First-principles data

1. Cd2AsI (space group I-42d): r2SCAN+rVV10 calculated least direct gap 1.11 eV
2. CaDyTiNbO4N2 (space group Pc): HSE06 (remark: 4f levels left out) calculated least direct gap 2.86 eV
3. B2Te2O9 (space group P2/c): HSE06 calculated least direct gap 4.24 eV, density 3.78 g/cm³
4. WAsS (space group R-3m): HSE06 calculated least direct gap 1.34 eV, calculated band gap with spin-orbit coupling 0.68 eV
5. Sr4IrO6 (space group R-3c): HSE06 calculated least direct gap 1.44 eV
6. CdZnSe2 (space group P-4m2): HSE06 calculated least direct gap 1.84 eV [experiment: CdZnSe2 (alloy, F-43m): band gap 2.1 eV (experimental value quoted from Adachi's 2009 compilation)]
7. zincblende indium monophosphide (space group F-43m): HSE06+D3 calculated least direct gap 1.59 eV, density 4.89 g/cm³, energy above competing phases -197 meV/atom [experiment: band gap 1.35 eV (cubic (-43m)), density 4810 kg/m³ (zincblende, 298 K)]
8. yttrium digermanate (space group C2/m): HSE06 calculated least direct gap 5.90 eV